Simulation summary

Formula & Space group & System & Theory & Remark & Computed band gap [eV] & measured \\
\hline
CdI2-type magnesium dibromide & - & - & DFT (LDA) & - & 4.03 & band gap 8.2 eV \\
Si (elemental silicon) & - & - & GW (G₀W₀@PBE) & - & 1.16 & band gap 1.1 eV (diamond cubic) \\
monoclinic LiSbO2 & C2/c, monoclinic & - & DFT-PBE & - & 1.88 & - \\
trigonal CuSbPCl & P3m1, trigonal & - & r2SCAN+D3(BJ) & - & 0.58 & - \\
rhombohedral ordered Sn0.5Si0.5C & R3m, rhombohedral & - & GW (G₀W₀@PBE) & - & 1.58 & - \\
MgSnGe2O4 & I4mm & at 1.5 GPa & r2SCAN0 & - & 2.50 & - \\
vacancy-ordered double perovskite cesium hexachloroplatinate(IV) & - & +0.75% (001) biaxial strain & HSE06@PBE & - & 3.41 & unstrained Cs2PtCl6 (Fm-3m): optical gap 2.16 eV (powder) \\
tetragonal CoCaO2 & P4/mmm, tetragonal & uniaxially strained by +1.6% along [100], zero transverse strain & DFT-PBE & - & 0.00 & - \\
Zr2HfS6 & - & 2D slab, uniaxially strained in-plane by +3%, normal to a shortest lattice vector & HSE06@PBE & - & 2.13 & - \\
tetragonal MnKP & P4/nmm, tetragonal & at 2 GPa & DFT-PBE & not the ground state & 0.00 & - \\
TlCdI3 & Cmcm & - & WC & - & 1.96 & - \\
ordered Bi2Te1.5Se1.5 & - & 2D slab & r2SCAN+D3(BJ) & - & 1.17 & - \\
tetragonal Sr2SbH & P4/mmm, tetragonal & - & DFT-PBE & - & 0.00 & - \\
hexagonal ZrWS4 & P-6m2, hexagonal & - & optB86b-vdW & - & 0.00 & - \\
YTaO4 & P-4m2 & - & HSE06+D3(BJ)-ATM & - & 3.98 & YTaO4 (phase not stated): optical gap 5.0 eV (luminescence excitation spectrum) \\
Tl2Ga2SeTe3 & Fmm2 & +1.5% uniaxial strain along [100], other dimensions held & DFT-PBEsol & doubtful: the k-points may have missed a band edge, or a crossing of bands & 0.23 & - \\